Within PBE0+SOC, ordered Cd$_{0.4}$Hg$_{0.6}$S (R3m, rhombohedral) is found to have a computed smallest direct gap of 1.536 eV. Within PBEsol, Ru$_{2}$Cu$_{2}$Co (Immm, orthorhombic) (cell parameters taken from Ru$_{2}$Rh$_{2}$Co) is found to have a density of states within about 0.2 eV of the Fermi level of 1.227 states/eV per atom, a spin polarisation near the Fermi level of -12.35 % and a largest spin moment on one atom of 1.007 μB. double perovskite Sr$_{2}$AlTaO$_{6}$ (Fm-3m, cubic) was studied in PBEsol, where its bulk modulus equals 184 GPa. Pd$_{2}$PtIn$_{3}$ (P-3m1, trigonal) was studied in SevenNet-0 (machine-learned potential), where its formation energy equals -0.49 eV per atom. Sn5Si7 (P3m1) was studied in r2SCAN, where its volume equals 25.9 Å³ per atom. Within PET-OMat-S+D3(BJ) (machine-learned potential), FeGa$_{3}$ (P4$_{2}$/mnm, tetragonal) is found to have a volume of 15.6 Å³ per atom. In the lab, FeGa3 (P42/mnm) shows a volume of 16.12 Å³/atom (diffraction). MgHfO$_{3}$ (R3c, rhombohedral) was studied in LDA, where its formation energy equals -3.51 eV per atom. Within PET-MAD-S 1.6 (machine-learned potential), Ti2GaC (R-3m) is found to have a volume of 13.6 Å³ per atom. BeZn$_{5}$O$_{6}$ (P31m, trigonal) was studied in mBJ, where its computed band gap equals 3.07 eV. Within PET-OMAD-S (machine-learned potential), ordered MgHf$_{0.5}$Ti$_{0.5}$Ag$_{4}$ (Immm, orthorhombic) is found to have a volume of 17.2 Å³ per atom. Cu$_{7}$Co (Fm-3m, cubic) (cell parameters taken from Rh$_{7}$Co) was studied in HISS, where its computed band gap equals 0.00 eV. Within r2SCAN, Al5AsSb4 (R3m) is found to have a volume of 28.2 Å³ per atom.